Simulation summary

Calculations on RbCaClI$_2$ (space group #123) (external pressure of 4 GPa) with HSE06 hybrid DFT yield a theoretical bandgap of 4.89 eV.
Calculations on Co$_3$In$_2$Te$_2$ (space group #166) (spin-polarized, FM) with DFT (PBE) (remark: doubtful: it includes the strain energy of another functional's geometry) yield an E$_f$ of 0.06 eV atom⁻¹.
Measurements on unstrained TaSe2 (2H, P63/mmc) find a band gap of 0 eV (a metal, no gap). With DFT-LDA, we obtain for 1T-TaSe$_2$ (-2.25% biaxial strain parallel to (0001)) a theoretical bandgap of 0.00 eV.
Calculations on AuHg$_3$ (space group #223) with PET-OMat-S (machine-learned potential) yield an E$_f$ of 0.14 eV atom⁻¹.
Calculations on PbCdS2 (space group R3m) (at 2 GPa) with PW91 yield a theoretical smallest valence-to-conduction band gap at the same k-point of 1.449 eV.
With PET-MAD-S 1.6 (machine-learned potential), we obtain for Mg$_3$GaN (space group #221) a longitudinal sound velocity v$_l$ (polycrystalline) of 6.426 km/s, a transverse sound velocity v$_t$ of the polycrystalline aggregate of 3.825 km/s and a Θ$_D$ (elastic) of 506.0 K.
Calculations on CaBe2N2 (space group P-3m1) with DFT (PBEsol) yield an ε(0) of 14.5.
When unstrained SiC (cubic, F-43m) is measured, the smallest direct gap is 6.0 eV (300 K). With GFN1-xTB (tight binding), we obtain for 14H-SiC (-1.5% biaxial strain parallel to (10$\bar{1}$0)) a theoretical smallest valence-to-conduction band gap at the same k-point of 2.841 eV.
As measured, unstrained CuCrO2 (R-3m) has a volume of 10.91 Å³/atom (diffraction). Calculations on CuCrO$_2$ (space group #12) (-1% biaxial strain parallel to (001)) with DFT (PBEsol) yield a volume per atom of 10.4 Å³ per atom.
Calculations on Ta$_2$NbN$_3$ (space group #8) with DFT (PBEsol) yield a shortest Ta–neighbor distance in the first coordination shell of 2.208 angstrom and a first-shell Ta bond distance (max.) of 2.220 angstrom.
Calculations on SnWO5 (space group Cc) with DFT (PBEsol) yield a compression modulus of 97 GPa.
With WC, we obtain for In$_3$Pb (space group #65) a transverse sound velocity v$_t$ of the polycrystalline aggregate of 0.684 km/s and a Θ$_D$ (elastic) of 77.11 K.